Calculated properties

[HSE06@PBE] orthorhombic ordered GeS0.25Se0.75 (Pmc21, orthorhombic), two-dimensional (2D) nanosheet, number of layers: 1: theoretical smallest direct gap = 1.833 eV
[DFT (PBEsol)] Cd5HgS6 (Cm), neutral S vacancy (site 3 of 6), 24-atom cell: mean outward shift of the defect site's first shell of neighbours = -0.230 Å, largest shift of a host atom = 0.685 Å
[PET-OMat-S (machine-learned potential)] hexagonal HfMoN2 (P-6m2, hexagonal): shear modulus (Hill average) = 181.7 GPa, Young's modulus (Hill average) = 452.9 GPa, elastic constant C11 = 521.9 GPa, elastic constant C12 = 158.1 GPa, elastic constant C13 = 176.5 GPa, elastic constant C33 = 627.4 GPa
[DFT (LDA)] trigonal ordered In0.5Ga0.5Se (P-3m1, trigonal), Cd(In), sublattice concentration 1/8 (remark: doubtful): net spin moment of the cell = 0.466 μB, largest spin moment on one atom = 0.039 μB
[r2SCAN+D3(BJ)] triclinic AuSb2Sn2 (P-1, triclinic), neutral Au(Sb), 30-atom simulation cell: density of states within about 0.4 eV of the Fermi level = 0.373 states/eV per atom
[r2SCAN+D3(BJ)] chalcopyrite BeP2Sn, (110) face, t_film = 7.6 Å: ionization potential = 5.5 eV
[DFT (PBEsol)] monoclinic ordered Sc0.6In0.4N (C2/m, monoclinic), (100) face, t_film = 9.2 Å: mean distance to the nearest neighbour = 2.151 Å, distance between the film's outermost nuclei = 8.083 Å, shortest distance between two atoms = 2.002 Å
[DFT (PBEsol)] fcc cobalt: density of states within about 0.4 eV of the Fermi level = 1.139 states/eV per atom, spin polarisation near the Fermi level = -60.56 %, largest spin moment on one atom = 1.658 μB [measured: Co (cubic close-packed (fcc), nanocrystalline, Fm-3m): ordered moment = 1.8 μB (film, 21.6 nm, for Co, 300 K, SQUID magnetometry)]